Computed values

## B20 RuGe, biaxial ε$_{∥}$ = +1.5%, (001) plane
optB88-vdW results
remark: doubtful: the gap is so narrow that the bands may be crossed or inverted
theoretical smallest direct gap: 0.192 eV
experiment: unstrained RuGe (B20 cubic, P213): band gap 0.15 eV (ceramic, electrical resistivity)